Computed values

We ran r2SCAN-L on ZnZr2Sn (space group I4/mmm, #139) and found that its average DOS within approximately ±0.2 eV of the Fermi level is 0.622 states/eV per atom and its average electron speed at the Fermi level is 4.465 10⁵ m/s.
When La2AuCuGe2 (space group P-6m2, #187) is calculated with r2SCAN meta-GGA, the density ρ is 8.182 g cm⁻³, the nearest-neighbor distance averaged over all atoms is 2.779 Å, the lattice constant a is 4.402 Å, the cell parameter along the c axis is 8.266 Å and the mean bond length between the Au site and its 3 nearest neighbours is 2.542 Å.
We ran r2SCAN-L on Mg3Sc2Os (space group P4/mmm, #123) and found that its atomic volume is 20.7 Å^3/atom.
When SrSnF6 (space group R-3, #148) is calculated with HSE06 hybrid DFT, the B0 is 45 GPa.
We ran r2SCAN meta-GGA on MgLa2Y (space group P4mm, #99) (ε_biax = +1.6% in the (001) plane) and found that its atomic volume is 33.1 Å^3/atom.
As measured, YCuS2 (Pnma) has a volume of 21.06 Å³/atom (diffraction). When YCuS2 (space group P-421m) is calculated with optB88-vdW, the atomic volume is 20.6 Å^3/atom.
When K4ZnSb2 (space group R-3m) (+2% biaxial strain in the (10-10) plane) is calculated with vdW-DF-cx, the E_strain is 3.434 meV per atom and the ⟨σ∥⟩ (tension positive) is 0.621 GPa.
When unstrained AuGa (B31, Pnma) is measured, the band gap is 0 eV (a metal, no gap). When AuGa (space group P21/m, #11) (in the AuSn lattice) is calculated with HSE06 hybrid DFT, the theoretical energy gap is 0.00 eV.
When half-Heusler YNiBi is calculated with HSE06 hybrid DFT, the theoretical energy gap is 0.33 eV.
When Al3PAsSb (space group P3m1) is calculated with PET-MAD-S 1.6 (machine-learned potential), the atomic volume is 24.1 Å^3/atom.
We ran GW (G0W0@r2SCAN) on InGaS2Se (space group Cmc21, #36) (under uniaxial strain of -2.25% in the [010] direction) and found that its theoretical minimum direct band gap is 2.601 eV.
When K4AuHCl2 (space group P2/m, #10) is calculated with mTASK, the theoretical minimum direct band gap is 5.236 eV.
When InGaS3 (space group Cmc21, #36) (ε_biax = -0.75% in the (010) plane) is calculated with r2SCAN+D3(BJ), the E_strain is 1.089 meV per atom and the ⟨σ∥⟩ (tension positive) is -1.064 GPa.
We ran PET-OMat-S (machine-learned potential) on NaSr2AcTe2Se2 (space group P2/m, #10) (ε = +3% along [010], all other strain components zero) and found that its E_strain is 6.225 meV per atom and its stress along the uniaxial loading direction (positive for tension) is 1.881 GPa.
When In4Ga3P3As4 (space group R3m, #160) (under uniaxial strain of +3% in the [0001] direction) is calculated with PET-OMat-S (machine-learned potential), the atomic volume is 26.3 Å^3/atom.
We ran rVV10 on InPbCrF6 (space group P3) and found that its Voigt–Reuss–Hill shear modulus is 12.89 GPa, its modulus of elasticity (Hill average) is 32.34 GPa, its second-order elastic constant C11 is 56.97 GPa, its second-order elastic constant C12 is 29.33 GPa, its second-order elastic constant C13 is 10.59 GPa and its second-order elastic constant C33 is 19.91 GPa.
Experimentally, unstrained SiC (cubic, F-43m) has a smallest direct gap of 6.0 eV (300 K). When SiC (space group P3m1, #156) (biaxially strained by +3% in the (11-20) plane, cell otherwise fixed) is calculated with HSE06 hybrid DFT, the theoretical minimum direct band gap is 3.698 eV, the E_strain is 33.49 meV per atom and the ⟨σ∥⟩ (tension positive) is 16.39 GPa.
When Ag2CrInO4 (space group C2/m) is calculated with GGA-PBEsol (remark: not the ground state), the formation energy per atom is -1.16 eV/atom.
We ran r2SCAN meta-GGA on TaNb2Mo2Rh (space group I4mm, #107) (pressure: 8 GPa) and found that its atomic volume is 15.9 Å^3/atom.
When BaZn2Si2 (space group P-3m1, #164) is calculated with r2SCAN meta-GGA, the theoretical energy gap is 0.00 eV.
We ran DFT-LDA on Ag2LaCu (space group F-43m, #216) and found that its formation energy per atom is -0.05 eV/atom.
We ran r2SCAN meta-GGA on RbTaSI3Cl (space group P1, #1) (remark: doubtful) and found that its hole conductivity effective mass (directional harmonic mean) is 1.408 m_e.
When ordered Zr0.5Ti0.5Si (space group Pmn21, #31) is calculated with r2SCAN meta-GGA, the average DOS within approximately ±0.2 eV of the Fermi level is 0.272 states/eV per atom.
When Sc3Ag2Zn (space group P4/mmm, #123) is calculated with HSE06 hybrid DFT, the average DOS within approximately ±0.2 eV of the Fermi level is 0.552 states/eV per atom, the Voigt–Reuss–Hill shear modulus is 42.73 GPa, the modulus of elasticity (Hill average) is 109.2 GPa, the second-order elastic constant C11 is 118.8 GPa, the second-order elastic constant C12 is 63.03 GPa and the second-order elastic constant C13 is 66.01 GPa.